Calculated properties

compound & space group & case & functional & remark & result & experiment \\
\hline
Cu2ZnO4 & R3m & neutral O vacancy (site 2 of 4), 28-atom cell, from the pure elements & DFT-PBEsol & - & E_form 0.39 eV & - \\
Mg3La3Pd2In (10-10) surface & No. 189 & film 6.5 angstroms in thickness & SevenNet-l3i5 (machine-learned potential) & - & surface energy per unit area 0.59 J/m² & - \\
Zn4S2SeTe & No. 156 & - & DFT-r2SCAN & - & lattice parameter a 3.987 Å; c 26.18 Å & - \\
CrIr5 & No. 123 & Ru replacing Ir (Ru_{Ir}) (site 2 of 3), 1 out of 45 & DFT-PBEsol & - & substitution energy -0.10 eV & - \\
TaNbWCo9 & No. 38 & neutral antisite Ta on the Co sublattice (Ta_{Co}) (next to 8 Co, 2 Nb, 1 Ta and 1 W), 24-site supercell & TM & - & DOS within ~0.4 eV of EF 0.833 states/eV per atom & - \\
Y5PtSe4 (100) surface & No. 139 & film 8.0 angstroms in thickness & SOGGA & - & WF 3.16 eV & - \\
CaGe2As2 & No. 166 & sheet, 2-layer & MS-PBEl & - & VBM depth below vacuum 3.88 eV & - \\
Pt2Ni5 & I4/mmm & - & MEAM (force field) & - & single-crystal elastic constant C44 105.3 GPa; polycrystalline Poisson's ratio ν (Hill average) 0.346; aggregate compressional wave velocity VP 4.778 km/s; polycrystalline shear wave velocity 2.320 km/s; ΘD (elastic) 336.2 K & - \\
Nb6Mo5Al (001) surface & No. 71 & film 20.3 angstroms in thickness & DFT-PBEsol & - & WF 4.81 eV & - \\
VSn4Se10 & No. 12 & - & HSE03 & - & calculated band gap 0.00 eV & - \\
Zr2CrTi3 & P63/mmc & - & PET-OMat-S (machine-learned potential) & - & single-crystal elastic constant C11 138.9 GPa; single-crystal elastic constant C12 72.01 GPa; single-crystal elastic constant C13 94.87 GPa; single-crystal elastic constant C33 136.4 GPa; single-crystal elastic constant C44 -12.40 GPa; highest Gamma-point phonon wavenumber of the calculated cell 270.9 cm-1 & - \\
CaNiSi2 (001) surface & No. 63 & film 5.8 angstroms in thickness & DFT-r2SCAN & - & WF 4.02 eV & - \\
Ga2Al4N5As & No. 8 & neutral antisite Al on the Ga sublattice (Al_{Ga}) (next to 4 N), 24-atom cell, μi = μi(pure element) & DFT-r2SCAN & - & E_form -1.77 eV & - \\
InGa4BP6 & No. 1 & - & DFT-r2SCAN & - & lattice parameter a 3.806 Å; length of lattice vector b 6.615 Å; c 10.10 Å & - \\
Cu2Sb-type MnAlGe & P4/nmm & - & HISS & - & DOS within ~0.4 eV of EF 0.277 states/eV per atom; spin polarization P close to the Fermi level -41.80 %; highest spin magnetic moment among all atomic sites 3.570 μB & ordered moment = 1.7 μB (Cu2Sb type, for Mn, M(I) site) \\
scheelite-type YVO4 & - & Bi replacing Y (Bi_{Y}), 25% Bi doping & mBEEF & - & calculated width of the largest electronic gap close to EF 2.906 eV; calculated HOMO-LUMO gap 2.906 eV & undoped YVO4 (I41/amd): band gap = 3.7 eV (host lattice of activated phosphor) \\
SrAgO2 & No. 12 & Hg replacing Ag (Hg_{Ag}) (10-fold site), 1 out of 6 & optB88-vdW & - & calculated width of the largest electronic gap close to EF 0.446 eV; calculated HOMO-LUMO gap 0.000 eV & - \\
Mg3Rh2Cu & No. 123 & - & DFT-PBEsol & - & DOS within ~0.2 eV of EF 0.336 states/eV per atom; shear modulus (VRH average) 52.49 GPa; E_VRH 135.5 GPa; single-crystal elastic constant C11 146.9 GPa; single-crystal elastic constant C12 96.83 GPa; single-crystal elastic constant C13 78.45 GPa & - \\
InAl4P3Sb2 (11-20) surface & No. 160 & film 4.1 angstroms in thickness & DFT-HSE06 & - & E_vac − E_CBM 3.47 eV & - \\
orthorhombic CaZrO3 & No. 62 & Rh replacing Ca (Rh_{Ca}), 1 out of 8 & HISS & doubtful & calculated width of the largest electronic gap close to EF 4.300 eV & - \\
anatase TiO2 & No. 141 & - & DFT (LDA) & - & atomic volume 11.0 Å³ per atom & volume = 11.35 Å³/atom (298 K, diffraction) \\
Rb2CaSn2Se4 & C2/m & (010) surface, 8.3 Å film & DFT-HSE06 & - & E_vac − E_CBM 2.71 eV & - \\
Pt3Ni5 & No. 12 & - & HSE03 & doubtful: the cells may be in different spin or electronic states, so their differences needn't come from the stated change & DOS within ~0.4 eV of EF 0.380 states/eV per atom; spin polarization P close to the Fermi level -26.96 %; highest spin magnetic moment among all atomic sites 1.173 μB & - \\
IrNiAg5 & No. 8 & - & HISS & doubtful: the run may have ended in a false, metastable or unconverged electronic or spin state & DOS within ~0.4 eV of EF 0.328 states/eV per atom & - \\